Computed values

| Formula | Symmetry | System | Theory | Remark | Result | measured |
|---|---|---|---|---|---|---|
| trigonal Ga2 Mn2 Se5 | No. 164 | - | BEEF-vdW | not the ground state | heat of formation -0.54 eV atom⁻¹ | - |
| orthorhombic Pd3 Ti1 | No. 59 | -1.5% biaxial strain parallel to (001) | MACE-MPA-0 (machine-learned potential) | - | atomic volume 15.0 Å³ per atom | unstrained Pd3 Ti1 (Pm-3m): volume 13.94 Å³/atom (diffraction) |
| rhombohedral Mo1 S6 Sn1 Ti1 | No. 146 | - | r2SCAN+rVV10 | - | theoretical density 4.048 g/cm^3; mean NN distance 2.386 Å; a 6.194 Å; c 16.85 Å; average of the 6 shortest interatomic distances from the Mo site 2.426 Å | - |
| orthorhombic Au1 Fe1 Zr2 | No. 26 | - | hybrid DFT (HSE06) | - | heat of formation -0.02 eV atom⁻¹ | - |
| rhombohedral Bi1 Nb1 O6 Pb2 | No. 146 | - | mBJ | - | harmonic average of the effective mass of holes over crystal directions 0.707 m_e | - |
| MoPtCo | Cmmm | - | DFT (r2SCAN) | - | atomic volume 13.6 Å³ per atom | - |
| trigonal Mn4 Nb1 W1 | No. 164 | +3% biaxial strain parallel to (0001) | PET-MAD-S 1.6 (machine-learned potential) | - | atomic volume 12.8 Å³ per atom | - |
| Cd3Be2Se4Te | R3m | +1% uniaxial strain along [0001] | DFT-PBEsol | - | strain energy Es 0.675 meV per atom; axial stress under uniaxial loading (tensile positive) 0.881 GPa | - |